Compound  Symmetry  Case  Functional  Volume [Å³/atom]  measured
Cd30SnSe16S16  Cm  -  r2SCAN+rVV10  26.7  -
TlSrPb2SnV3O12  P-1  -  HSE06  17.6  -
YZnC6  P6/mmm  -  r2SCAN+D4  11.4  -
Cd4BeS5  I-4  -  r2SCANh  22.6  -
BaSnN2  P212121  -  r2SCAN+rVV10  18.2  -
CoMn4N4  I4/mmm  -  r2SCAN  9.5  -
Sc2GaSiSe4  P-3m1  -  HSE06  25.8  -
Mo24Se31  P-1  -  r2SCAN  21.9  -
Nb3Ag  C2/m  -  r2SCAN  17.8  -
CaCo3O6  Cmcm  -  r2SCAN  11.0  -
YCoSi  P4/nmm  -  r2SCAN  17.5  -
CrC16S7F48  Cm  -  r2SCAN+rVV10  13.1  -
K4SnS4  P-43n  -  r2SCAN+rVV10  30.2  -
TaTe2  C2/c  -  r2SCAN+D4  29.1  TaTe2 (C2/m): volume 26.32 Å³/atom (diffraction)
NaYZn2S4  P-3m1  -  r2SCAN+rVV10  21.1  -
SrMnO4  P21/c  -  r2SCAN  14.2  -
Hf2GeAs3  P-4m2  -  r2SCAN  18.6  -
NiPd2Ag2Al2  I4/mmm  -  r2SCAN  14.4  -
Na16Li4H2(CH3)(CN2)8(NH2)  P1  -  r2SCAN+rVV10  11.9  -
ordered CaHf0.5Zr0.5O3  P21/c  -  r2SCAN  12.8  -
KTi12Ga3C6O6  P-62m  -  r2SCAN  13.3  -
Ti2Mo2Ru  I4/mmm  -  r2SCAN  15.2  -
Ca4Nb2O9  P21/c  -  r2SCAN  12.8  -
Ti5V4C6  C2/m  ISPIN = 1  r2SCAN  11.0  -
NaCaSb  F-43m  -  r2SCAN  33.2  -
ZrPH  P4/nmm  -  r2SCAN  12.9  -
HfSn2F8  C2/m  -  r2SCAN+rVV10  16.6  -
Cd3(BO3)2  R-3c  -  r2SCAN  11.3  Cd3(BO3)2 (Pnnm): volume 11.70 Å³/atom (290 K, diffraction)
NaGdTi16Ge14O48  R3  -  r2SCAN+U+rVV10  13.3  -
NiV9O15  P-1  -  r2SCAN  9.9  -
PtVO4  I41md  -  r2SCAN  10.3  -
CsYH4  P4/mbm  -  r2SCAN  20.7  -